Calculated properties

Experimentally, Ag (Fm-3m) has a volume of 17.06 Å³/atom (diffraction). With DFT (PBEsol), we obtain for body-centered cubic Ag an average volume per atom of 17 Å³ per atom.
With PBE+D3(BJ), we obtain for WNbS3Se (#156) an average volume per atom of 19 Å³ per atom.
With PET-OMat-S (machine-learned potential), we obtain for Pt9Re (#187) an average volume per atom of 16 Å³ per atom.
With DFT (PBEsol), we obtain for Ba3B2As4 (P212121) (+2% biaxial strain in the (010) plane) an average volume per atom of 31 Å³ per atom.
Calculations on In2Ga3Al3N8 (Pm) (-1% biaxial strain in the (001) plane) with DFT (PBEsol) yield an average volume per atom of 12 Å³ per atom.
In experiments on Sn3La (Pm-3m), the volume is 27.34 Å³/atom (diffraction). Calculations on L12 Sn3La (#221) with DFT (PBEsol) yield an average volume per atom of 27 Å³ per atom.
With CHGNet 0.3.0 (machine-learned potential), we obtain for TaBiBa2O6 (#123) an average volume per atom of 16 Å³ per atom.
With r2SCAN meta-GGA, we obtain for KSnO3 (P4mm) an average volume per atom of 17 Å³ per atom.
With MACE-MPA-0 (machine-learned potential), we obtain for AlNi2PtCu4 (#166) (pressure: 12 GPa) an average volume per atom of 12 Å³ per atom.
With DFT (PBEsol), we obtain for Y2Sc5N7 (#12) an average volume per atom of 12 Å³ per atom.
With PBE+U, we obtain for Mn2Sb2Sn4O13 (#44) an average volume per atom of 13 Å³ per atom.
Calculations on Ni2InBi (Immm) with DFT (PBEsol) (remark: doubtful) yield an average volume per atom of 17 Å³ per atom.
Experimentally, HfB2 (P6/mmm) has a volume of 9.90 Å³/atom (diffraction). With DFT (PBE), we obtain for AlB2-type HfB2 (#191) an average volume per atom of 10 Å³ per atom.
With Stillinger-Weber (force field), we obtain for HgZnSeTe (P3m1) (-1.5% biaxial strain in the (11-20) plane) an average volume per atom of 28 Å³ per atom.
As measured, CoMnP (Pnma) has a volume of 11.68 Å³/atom (diffraction). Calculations on CoMnP (#189) with DFT (PBE) yield an average volume per atom of 11 Å³ per atom.
In the lab, MnC2O6 (C2/c) shows a volume of 14.68 Å³/atom (diffraction). With r2SCAN+D3(BJ), we obtain for MnC2O6 (P21/c) (no spin) an average volume per atom of 13 Å³ per atom.
Calculations on Ti2ZrHf3N6 (#6) (-1.5% equibiaxial strain in (001)) with DFT (PBE) yield an average volume per atom of 11 Å³ per atom.
When unstrained NiSbS (P213) is measured, the volume is 16.95 Å³/atom (diffraction). Calculations on ullmannite NiSbS (+2.4% equibiaxial strain in (001)) with DFT (PBEsol) yield an average volume per atom of 17 Å³ per atom.
Calculations on SiGe (#6) (+1.6% strain applied along the [010] axis) with Tersoff (force field) yield an average volume per atom of 21 Å³ per atom.
Calculations on berndtite (SnS2) (#164) (-2.4% equibiaxial strain in (0001)) with SevenNet-0+D3(BJ) (machine-learned potential) yield an average volume per atom of 22 Å³ per atom.
Calculations on YGaN2 (#160) with DFT (PBEsol) yield an average volume per atom of 15 Å³ per atom.
Calculations on ZnSiP2 (#43) with DFT (PBE) yield an average volume per atom of 19 Å³ per atom.
With DFT (PBEsol), we obtain for InBAsSb (#6) an average volume per atom of 23 Å³ per atom.
With MACE-MPA-0+D3(BJ) (machine-learned potential), we obtain for Mo3WS5Se3 (#8) (+2.4% equibiaxial strain in (100)) an average volume per atom of 19 Å³ per atom.